DFT results

| Compound | Symmetry | experiment | Functional | Shear modulus [GPa] | Young's modulus [GPa] |
|---|---|---|---|---|---|
| FeMnZr | Cmcm | - | DFT (r2SCAN) | 65 | 162 |
| BiNiO2F | Imma | - | r2SCAN+rVV10 | 47 | 126 |
| Ga₆Fe₈Mn₂Cd₅S₂₈ | P1 | - | DFT (r2SCAN) | 20 | 51 |
| Cr3W2O10 | P42nm | - | r2SCAN+U | 118 | 304 |
| NbCrC2 | R-3m | - | DFT (r2SCAN) | 204 | 487 |
| CrRu2Rh2 | R-3m | - | DFT (r2SCAN) | 137 | 349 |
| SrCuO3 | Pm-3m | - | DFT (r2SCAN) | 75 | 193 |
| Li2Sc3Cr3O6(CO3)4 | P-1 | - | DFT (r2SCAN) | 40 | 103 |
| Heusler Co₂MnTi | Fm3̄m | - | DFT (r2SCAN) | 97 | 244 |
| ordered Cs₀.₄K₀.₂Li₀.₄I | C2/m | - | DFT (r2SCAN) | 6 | 16 |
| Zr2Ge | P6222 | - | DFT (r2SCAN) | 89 | 216 |
| Al2O(P2O7) | C2/c | Al2O(P2O7) (berlinite, P3121): shear modulus 33 GPa (single crystal, 298 K, isotropic average) | DFT (r2SCAN) | 41 | 107 |
| TeSe₂ | C2 | - | r2SCAN+rVV10 | 13 | 34 |
| Al₄IrCo₂ | P4/mmm | - | DFT (r2SCAN) | 93 | 233 |
| Be₆SiC₄ | P4̄m2 | - | DFT (r2SCAN) | 234 | 512 |
| FeMgLi₂O₄ | Pmn2₁ | - | r2SCAN+U | 25 | 67 |
| V₄MnO₅ | C2/m | - | r2SCAN+U | 98 | 249 |
| Pb2ZrMoO6 | C2 | - | r2SCAN+U | 63 | 162 |
| VMnMg₃O₅ | Cm | - | r2SCAN+U | 112 | 274 |
| Fe7Co8Sn | Pm-3m | - | DFT (r2SCAN) | 109 | 275 |
| orthorhombic MnNiGe | Pnma | - | DFT (r2SCAN) | 52 | 137 |
| tavorite-type LiNiSO₄F | - | - | r2SCAN+U | 35 | 90 |
| Ir₉Mn₃B₄ | R3m | - | DFT (r2SCAN) | 135 | 346 |
| Ir₆Ba₇O₁₉ | C2/m | - | DFT (r2SCAN) | 48 | 125 |
| Co3Ga | P4/mmm | - | DFT (r2SCAN) | 77 | 203 |
| RuBiSrO₆ | P312 | - | DFT (r2SCAN) | 40 | 106 |
| ZnSiO₃ | C2/c | - | DFT (r2SCAN) | 56 | 147 |
| Sc₂Te₃ | Fddd | - | r2SCAN+rVV10 | 28 | 69 |
| K₂FrAs | P3̄m1 | - | DFT (r2SCAN) | 6 | 15 |
| rutile CoF₂ | - | shear modulus 39.2 GPa (single crystal, Voigt-Reuss-Hill average of measured single-crystal constants) | r2SCAN+U | 32 | 89 |
| GaFeMnLaGe | Imm2 | - | DFT (r2SCAN) | 53 | 130 |
| RuTa | P2/m | RuTa (L1_0, P4/mmm): Young's modulus 250 GPa | DFT (r2SCAN) | 113 | 296 |